First-principles data

When SiC2N4 (space group Pn-3m) (at 2 GPa) is calculated with r²SCAN, the lattice constant a is 6.603 Å, the density is 1.247 g/cm³, the mean distance to the nearest neighbour is 1.262 Å, the shortest distance from N to its first shell of neighbours is 1.196 Å, the longest distance from N to its first shell of neighbours is 1.196 Å and the change in volume is -1.724 %.
We ran r²SCAN on BiRbSTe (space group R3m) and found that its lattice constant a is 4.371 Å, its lattice constant c is 24.46 Å, its density is 5.589 g/cm³ and its mean distance to the nearest neighbour is 3.068 Å.
When Mg2Hg4Se5Te (space group P3m1) is calculated with r²SCAN, the lattice constant a is 4.374 Å, the lattice constant c is 21.36 Å, the density is 6.443 g/cm³ and the mean distance to the nearest neighbour is 2.654 Å.
We ran r²SCAN on NiInSe2 (space group P-6m2) and found that its lattice constant a is 3.411 Å, its lattice constant c is 8.667 Å, its density is 6.301 g/cm³, its mean distance to the nearest neighbour is 2.544 Å and its mean distance from Ni to its 6 nearest neighbours is 2.410 Å.
When Zn5MgSSe5 (space group Pm) is calculated with r²SCAN, the lattice constant a is 6.946 Å, the lattice constant b is 4.001 Å, the lattice constant c is 9.813 Å, the density is 4.737 g/cm³, the mean distance to the nearest neighbour is 2.426 Å and the β of the conventional cell is 90.06 °.
When Sn2YMg (space group I4/mmm) is calculated with r²SCAN, the lattice constant a is 4.560 Å, the lattice constant c is 9.442 Å, the density is 5.930 g/cm³ and the mean distance to the nearest neighbour is 3.225 Å.
We ran HSE06 on InBNP (space group P3m1) and found that its lattice constant a is 3.348 Å, its lattice constant c is 5.664 Å, its density is 5.151 g/cm³, its mean distance to the nearest neighbour is 1.816 Å, its shortest distance from B to its first shell of neighbours is 1.534 Å and its longest distance from B to its first shell of neighbours is 1.534 Å.
When Ga2MoTi3 (space group P4/mmm) is calculated with r²SCAN, the lattice constant a is 3.221 Å, the lattice constant c is 9.098 Å, the density is 6.667 g/cm³ and the mean distance to the nearest neighbour is 2.723 Å.
When unstrained SnO2 (P42/mnm) is measured, the density is 7 g/cm³ (288 to 298 K). When SnO2 (space group Pbca) (+1.5% biaxial strain in the (001) plane) is calculated with HSE06, the lattice constant a is 5.147 Å, the lattice constant b is 10.13 Å, the lattice constant c is 5.070 Å, the density is 7.570 g/cm³, the mean distance to the nearest neighbour is 2.060 Å and the shortest distance from O to its first shell of neighbours is 2.056 Å.
Experiment gives CdP2 (Pna21) a = 9.9, b = 5.408, c = 5.171 Å (diffraction, on the paper's own axes). Experiment gives unstrained CdP2 (α, Pna21) a density of 4.19 g/cm³ (single crystal, directly measured density). We ran HSE06 on α-CdP2 (+1.2% biaxial strain in the (001) plane) and found that its lattice constant a is 10.06 Å, its lattice constant b is 5.504 Å, its lattice constant c is 5.149 Å, its density is 4.062 g/cm³, its mean distance to the nearest neighbour is 2.311 Å and its shortest distance from P to its first shell of neighbours is 2.174 Å.
When HfMoGe (space group Pnma) is calculated with r²SCAN, the lattice constant a is 6.978 Å, the lattice constant b is 3.531 Å, the lattice constant c is 8.315 Å, the density is 11.25 g/cm³, the mean distance to the nearest neighbour is 2.624 Å and the shortest distance from Hf to its first shell of neighbours is 2.753 Å.
When LuFrSe2 (space group R-3m) is calculated with r²SCAN, the lattice constant a is 4.176 Å, the lattice constant c is 25.49 Å, the density is 7.194 g/cm³ and the mean distance to the nearest neighbour is 3.046 Å.